Computed values

HfNI (R-3m)
functional: r2SCAN+D4
magnetic moment per atom: 0.00 Bohr magnetons per atom

Ca2MgHg (Fm-3m)
functional: DFT-PBEsol
average volume per atom: 27.3 Å³ per atom

CaLiN (Pnma)
functional: DFT (r2SCAN)
crystallographic density D_x: 2.39 g/cm³
formation energy with respect to competing phases: -37 meV atom⁻¹
cohesion energy: 3.59 eV/atom

Lu2Te4O11 (C2/c)
functional: G0W0 with spin-orbit coupling
calculated E_gap: 5.15 eV

Ag2ZnI4 (Pmn21)
functional: r2SCAN+rVV10
electron effective mass m*: 0.26 m0

RbNa(IO3)2 (Pc)
functional: hybrid DFT (HSE06)
calculated smallest direct band-gap energy E_g,dir: 4.22 eV

beta-NaFeO2-type ZnGeN₂
functional: DFT (r2SCAN)
maximum eigenvalue of the hole effective-mass tensor: 2.41 m0
energy separation between the highest and second-highest valence bands at the VBM k-point: 0.06 eV
smallest splitting between the lowest and next conduction bands near the conduction band minimum: 2.43 eV
minimum energy spacing between the highest and second-highest valence bands near the band edge: 0.00 eV

RuCeAsN (P4/nmm)
functional: DFT (r2SCAN)
heat of formation: -1.17 eV/atom

AgP₂ (P2₁/c)
functional: hybrid DFT (HSE06)
average volume per atom: 19.8 Å³ per atom
experiment: volume 18.76 Å³/atom (diffraction)

PbTl₂Sc₆Y₃C₃ (C2/m)
functional: r2SCAN with the coupling to phonons
electronic heat capacity coefficient γ_el (r2SCAN functional): 13.01 mJ/(mol K²)

Sr₂GeSe₄ (P2₁)
functional: r2SCAN+rVV10
heat of formation: -1.51 eV/atom

CaBO₃H (P2₁)
functional: DFT (r2SCAN)
piezoelectric d coefficient for hydrostatic loading: 0.8 pC/N
minimum principal strain per unit electric field along the polar axis: -1.7 pC/N
maximum shear piezoelectric coefficient: 3.0 pC/N
maximum thickness-shear electromechanical coupling coefficient k²: 0.8 %

Mg₃Sc (Fm-3m)
functional: isotropic Eliashberg theory in PBEsol
isotropic Migdal–Eliashberg critical temperature: 0.0 K

Y₅C₃H₄ (R-3m)
functional: DFT (r2SCAN)
remark: the magnetic order is undecided
maximum local magnetic moment: 0.29 μB
saturation magnetization: 0.05 T
unsigned degree of spin polarisation at E_F: 37 %
min(E_non-FM) − E_FM: 0.0 meV per magnetic atom

HfK₂O₃ (Cmc2₁)
functional: hybrid DFT (HSE06)
calculated smallest direct band-gap energy E_g,dir: 5.29 eV

Ti₂Mg₅Si₂C (P-3m1)
functional: DFT (r2SCAN)
heat of formation: -0.27 eV/atom

Fe₄YLaB₄ (P4/mmm)
functional: DFT (r2SCAN)
crystallographic density D_x: 6.38 g/cm³
formation energy with respect to competing phases: 65 meV atom⁻¹
cohesion energy: 5.43 eV/atom
DOS at E_F: 0.45 per eV per atom

SrCa3Pt (I4mm)
functional: r2SCAN, for the best-conducting or the mean polarisation
remark: above a zero of ε1 at 0.29 eV that is too damped to count
lowest plasmon excitation energy (polarization-averaged or polarized along the best-conducting direction): 7.22 eV

half-Heusler SnPtTi
functional: DFT (r2SCAN)
average volume per atom: 19.8 Å³ per atom
experiment: volume 19.48 Å³/atom (diffraction)

InRbO₂ (R-3m), carriers: electrons
functional: a thermal average over PBEsol's bands (fitted to HSE06's)
electron conductivity mass m*_c from the HSE06 band structure: 0.311 m0

MoTi₂ (I4/mmm)
functional: DFT (r2SCAN)
maximum local magnetic moment: 0.36 μB
saturation magnetization: 0.21 T
unsigned degree of spin polarisation at E_F: 8 %
min(E_non-FM) − E_FM: 3 meV per magnetic atom

TaHg₂S₂ (R-3m)
functional: r2SCAN, from the Fermi surface
average unscreened plasma frequency: 2.92 eV

Lu₂CsF₇ (Cmmm), gap: own, wavelength: 165, thickness: 500
functional: DFT (r2SCAN)
birefringence (λ = 165 nm): 0.007
V_d: 74.4

LuCa₂O₂N (I4/mmm)
functional: DFT (r2SCAN)
average volume per atom: 13.6 Å³ per atom

AgNd₃SiSe₇ (P6₃)
functional: r2SCAN+rVV10
total (electronic + ionic) dielectric constant: 15.3

Pd₃B (Pnma)
functional: DFT (r2SCAN)
electron velocity at the Fermi level: 5.21 10⁵ m/s

InTi₄B₂C₂ (R3m)
functional: DFT (r2SCAN)
average volume per atom: 11.7 Å³ per atom

HfPbO₃ (I4cm)
functional: DFT (r2SCAN)
crystallographic density D_x: 10.20 g/cm³
cohesion energy: 6.29 eV/atom

La2NiN2 (I4/mmm)
functional: DFT (r2SCAN)
crystallographic density D_x: 7.11 g/cm³
formation energy with respect to competing phases: -37 meV atom⁻¹
cohesion energy: 5.67 eV/atom
DOS at E_F: 0.18 per eV per atom

Nb₂Zr (I4/mmm)
functional: isotropic Eliashberg theory in PBEsol
isotropic Migdal–Eliashberg critical temperature: 15.6 K
experiment: Nb2Zr (Im-3m): superconducting temperature 10.8 K

ScS₂CN (P2₁/m)
functional: r2SCAN+rVV10
remark: without LO-TO splitting
highest-frequency Γ mode without LO–TO splitting: 1990 cm^-1

Al₄Pd₄Lu (P4/mmm)
functional: DFT-PBE
magnetic moment per atom: 0.00 Bohr magnetons per atom